Computed values

When CsKNa2Te2 (#11) is calculated with DFT (PBEsol), the volume per atom is 36.7 Å³ per atom.
When Zr3PbC (#63) (ε_biax = +1.6% in the (010) plane) is calculated with DFT (PBEsol), the volume per atom is 19.2 Å³ per atom.
We ran optB86b-vdW on Ta2CrCo (#123) and found that its volume per atom is 14.3 Å³ per atom.
When Pb2HgZn2Te5 (#160) is calculated with DFT (PBEsol), the volume per atom is 35.3 Å³ per atom.
We ran r2SCAN meta-GGA on Sc2FeAl4Sn2 (#139) and found that its volume per atom is 18.9 Å³ per atom.
When NiCu3O6 (#65) is calculated with DFT (PBEsol) (remark: doubtful), the volume per atom is 9.7 Å³ per atom.
We ran r2SCAN meta-GGA on GdAuOS (#67) and found that its volume per atom is 18.0 Å³ per atom.
When TiGaPt10P2 (#139) is calculated with DFT (PBEsol), the volume per atom is 14.9 Å³ per atom.
We ran PET-OMat-S (machine-learned potential) on PtNiGe2 (Pm) and found that its volume per atom is 15.3 Å³ per atom.
We ran DFT (PBEsol) on Hf3Zr2N4 (C2/m) (at 2.5 GPa) and found that its volume per atom is 12.7 Å³ per atom.
We ran AM05 on WMnFeGa (#216) and found that its volume per atom is 12.1 Å³ per atom.
We ran r2SCAN meta-GGA on Cd6BeTe7 (#160) and found that its volume per atom is 33.5 Å³ per atom.
When Pd2AuIn4 (#12) is calculated with DFT (PBEsol), the volume per atom is 21.1 Å³ per atom.
When ScZn4As2 (#136) is calculated with optPBE-vdW, the volume per atom is 19.0 Å³ per atom.
When Sc4Au3Cu (#123) (ε_biax = +0.75% in the (001) plane) is calculated with MACE-MPA-0 (machine-learned potential), the volume per atom is 19.3 Å³ per atom.
When InAlPAs (P3m1) is calculated with DFT (PBEsol), the volume per atom is 24.1 Å³ per atom.
When Sc2TaNbO8 (#30) (ε_biax = +2.4% in the (001) plane) is calculated with r2SCAN meta-GGA, the volume per atom is 11.9 Å³ per atom.
When NbMoSiC3 (#156) (P3m1 chemical order, 43% hetero-pairs) is calculated with r2SCAN meta-GGA, the volume per atom is 12.5 Å³ per atom.
We ran rVV10 on XeF2 (I4/mmm) (at 8 GPa) and found that its volume per atom is 16.5 Å³ per atom.
We ran PET-OMat-S (machine-learned potential) on Ir2Co8NiRh (#5) and found that its volume per atom is 11.9 Å³ per atom.
We ran r2SCAN meta-GGA on BeZn3Te4 (P-4m2) and found that its volume per atom is 27.1 Å³ per atom.
We ran PET-OMat-S (machine-learned potential) on TiTaIrRu5 (Pmm2) and found that its volume per atom is 14.6 Å³ per atom.
We ran TPSS on Nb2C (P-3m1) and found that its volume per atom is 14.2 Å³ per atom.
We ran MACE-MPA-0 (machine-learned potential) on LaZnSbS (#166) and found that its volume per atom is 26.9 Å³ per atom.
We ran SCAN+rVV10 on InGaMgS4 (#160) and found that its volume per atom is 21.3 Å³ per atom.
When TiAl7 (#225) is calculated with optB88-vdW, the volume per atom is 16.3 Å³ per atom.
We ran DFT (PBEsol) on Cs2LiAgBr2Cl2 (#25) and found that its volume per atom is 31.1 Å³ per atom.
We ran DFT (PBEsol) on AlSb (#205) and found that its volume per atom is 26.6 Å³ per atom. Experimentally, AlSb (F-43m) has a volume of 28.86 Å³/atom (diffraction).
When Pd2BiTe (#187) (uniaxially strained by -1.2% along [1-100]) is calculated with HISS, the volume per atom is 21.7 Å³ per atom.
When Ge2MgSSe2 (P-3m1) is calculated with r2SCAN meta-GGA, the volume per atom is 21.0 Å³ per atom.
When TiTaMo4 (Cmmm) is calculated with r2SCAN meta-GGA, the volume per atom is 16.1 Å³ per atom.
We ran r2SCAN meta-GGA on Pt3Au2Ga2 (#166) and found that its volume per atom is 16.5 Å³ per atom.